Compound	Space group	System	Theory	Remark	Result	measured
SrCaIr4Ge4	Cmmm	+1% biaxial strain in the (001) plane	r²SCAN	-	volume per atom 19 Å^3/atom	-
monoclinic SrBiBS4	C2/m, No. 12	+2.4% biaxial strain in the (100) plane, other dimensions held	r²SCAN	-	strain-induced change in total energy 6.432 meV atom⁻¹; average of the two in-plane principal stresses (tension taken as positive) 1.656 GPa	-
trigonal BaLuPd2Ga2	P-3m1, No. 164	-	PET-MAD-S 1.6 (machine-learned potential)	without LO-TO splitting	maximum zone-center phonon frequency (no LO-TO splitting) 174 cm^-1	-
rhombohedral Y2PdTe	R-3m, No. 166	-	SevenNet-0 (machine-learned potential)	without LO-TO splitting	maximum zone-center phonon frequency (no LO-TO splitting) 125 cm^-1	-
ZrGeC2	P3m1	-	GGA-PBEsol	doubtful	mean electronic dielectric constant ε_∞ 14.31; static refractive index n(0) averaged over directions 3.783	-
tetragonal Hf4RuCo	I422, No. 97	-	PET-OMat-S (machine-learned potential)	without LO-TO splitting	maximum zone-center phonon frequency (no LO-TO splitting) 211 cm^-1	-
CaZrIr2	P4/mmm	-4.5% biaxial strain in the (001) plane	r²SCAN	without LO-TO splitting	maximum zone-center phonon frequency (no LO-TO splitting) 252 cm^-1	-
zinc-blende ZnS	F-43m	+1% uniaxial strain along [001]	r²SCAN	without LO-TO splitting	maximum zone-center phonon frequency (no LO-TO splitting) 273 cm^-1	unstrained ZnS (F-43m): highest zone-centre phonon = 276.9 cm⁻¹ (inelastic neutron scattering at room temperature)
monoclinic Y3Al2InN6	C2/m, No. 12	-	r²SCAN	-	⟨d⟩ from the Al site to its 6 NNs 2.275 Å	-
rhombohedral CsBiIn2Br6	R3, No. 146	-	evGW0@r²SCAN	-	calculated E_g^dir 4.268 eV	-
tetragonal PdIn2	I4/mcm, No. 140	-	PET-MAD-S 1.6 (machine-learned potential)	-	volume per atom 20 Å^3/atom	-
NaCaClBr2	Cmcm	-	evGW@r²SCAN	-	calculated band gap 7.7 eV	-
orthorhombic Sr4Ir2Pt2CN3	Fmmm, No. 69	-	r²SCAN+SOC	doubtful: the cell and its end members may not have kept one structure	mixing enthalpy with respect to Pmmm Sr2IrPtN2 and Pmmm Sr2IrPtC2 -46.76 meV atom⁻¹	-
Na2Li2Cl3Br	P4/mmm	-	HSE06+BSE	-	binding energy E_bind of the lowest momentum-direct exciton 0.762 eV; energy of the lowest optically active exciton 5.799 eV; n_BSE(589 nm) 1.842	-
orthorhombic CsLuScF7	Amm2, No. 38	-	GGA-PBEsol	-	E_f -3.8 eV atom⁻¹	-
TiNi	Pmma	on the lattice of TiPd	r²SCAN+rVV10	-	average DOS within approximately ±0.2 eV of the Fermi level 1.130 states/eV per atom; ⟨v_F⟩ 2.567 10⁵ m/s	-
monoclinic Mg2TiGeO6	C2/m, No. 12	on the lattice of Mg2SiGeO6	HSE	-	calculated band gap 3.6 eV	-
rhombohedral Re4S4TeSe3	R3m, No. 160	-	r²SCAN	-	crystal density 8.710 g/cm^3; mean NN distance 2.438 Å; cell length a 6.988 Å; unit-cell parameter c 16.74 Å; mean nearest-neighbour (NN) distance of tellurium for a coordination number of 3 2.778 Å; mean nearest-neighbour (NN) distance of selenium for a coordination number of 3 2.649 Å	-
orthorhombic V4CrMo3	Fmmm, No. 69	-	r²SCAN	-	average DOS within approximately ±0.2 eV of the Fermi level 0.918 states/eV per atom	-
Pb2Sn2SeSTe2	Pm	-	N12	-	E_f -0.3 eV atom⁻¹	-
LaHBrI	R3m	-	rVV10	-	elastic stiffness c13 10.45 GPa; elastic stiffness c33 33.06 GPa; elastic stiffness c44 7.75 GPa; Poisson's ratio (Hill) 0.259	-
Sr2RhAg	P4/mmm	-	GGA-PBEsol	-	out-of-plane (c-axis) ρλ product 27.84 10⁻¹⁶ Ω m²	-
VPd3	Pm-3m	+1.5% uniaxial strain along [111]	GGA-PBEsol	not the ground state; doubtful	net magnetic moment μ 0.3 μB per atom	-
SrTl	Pm-3m	-	PET-OMAD-S (machine-learned potential)	-	polycrystalline longitudinal sound velocity 2.367 km/s; transverse acoustic velocity v_T in polycrystalline form 1.215 km/s; θ_D from elastic constants 126.8 K	-